Simulation summary

1. CsK2InCl6 (space group R3), neutral K-on-Cs antisite, 40-atom cell: HSEsol calculated widest DOS gap near the Fermi level EF 5.001 eV, calculated energy gap between occupied and unoccupied states 5.001 eV
2. Be3ZnS2Se2 (space group Cmm2, orthorhombic), neutral Se-on-Be antisite defect (site 2 of 2), 32 atoms per supercell: evGW0@r2SCAN calculated widest DOS gap near the Fermi level EF 2.484 eV, calculated energy gap between occupied and unoccupied states 2.484 eV
3. LiLaC2O6 (space group C2/c, monoclinic): DFT (LDA) calculated widest DOS gap near the Fermi level EF 4.383 eV, calculated energy gap between occupied and unoccupied states 4.383 eV
4. Sn4GeS4Se6 (space group P3m1, trigonal): r2SCAN0 calculated widest DOS gap near the Fermi level EF 1.576 eV, calculated energy gap between occupied and unoccupied states 1.576 eV
5. Ag3CdBi8S15 (space group P1, triclinic), near configuration: hybrid DFT (HSE06) calculated widest DOS gap near the Fermi level EF 1.175 eV, calculated energy gap between occupied and unoccupied states 0.000 eV
6. Rb4KH5 (space group R-3m, rhombohedral), neutral H monovacancy (site 2 of 3), 40 atoms per supercell: hybrid DFT (HSE06) calculated widest DOS gap near the Fermi level EF 2.566 eV, calculated energy gap between occupied and unoccupied states 1.014 eV, net spin magnetization integrated over the cell 1 Bohr magnetons, largest single-site spin moment (m_max) 0.016 Bohr magnetons
7. ferroelectric lithium metatantalate (space group R3c, rhombohedral), substitutional Ga impurity at the Ta site, doped with 12.5% gallium: SOGGA11-X (remark: doubtful) calculated widest DOS gap near the Fermi level EF 3.319 eV; vs measured: undoped LiTaO3 (R3c): band gap 4.7 eV
8. Mg3MnN3 (space group P-3, trigonal), neutral N monovacancy, 42 atoms per supercell: hybrid DFT (HSE06) calculated widest DOS gap near the Fermi level EF 0.636 eV, calculated energy gap between occupied and unoccupied states 0.636 eV, net spin magnetization integrated over the cell 1 Bohr magnetons, largest single-site spin moment (m_max) 1.982 Bohr magnetons
9. zircon (ZrSiO4), substitutional H impurity at the O site, 1 in every 24 substituted: hybrid DFT (HSE06) calculated widest DOS gap near the Fermi level EF 4.878 eV, calculated energy gap between occupied and unoccupied states 1.169 eV, net spin magnetization integrated over the cell 1 Bohr magnetons, largest single-site spin moment (m_max) 0.230 Bohr magnetons; vs measured: undoped ZrSiO4 (body-centred tetragonal, I41/amd): band gap 6.5 eV (approximate)
10. CuZn3InS5 (space group P1), Ag substituting for Zn (site 6 of 6), 1 in 12: GAM calculated widest DOS gap near the Fermi level EF 1.473 eV, calculated energy gap between occupied and unoccupied states 0.000 eV
11. Cd2Zn2S3Te (space group Pm), neutral Zn-on-Cd antisite (next to 3 S and 1 Te), 32-atom cell: HSE12 calculated widest DOS gap near the Fermi level EF 1.939 eV, calculated energy gap between occupied and unoccupied states 1.939 eV
12. scheelite-type lutetium vanadate: DFT (r2SCAN) calculated widest DOS gap near the Fermi level EF 2.942 eV, calculated energy gap between occupied and unoccupied states 2.942 eV; vs measured: LuVO4 (I41/amd): band gap 3.76 eV (optical absorption)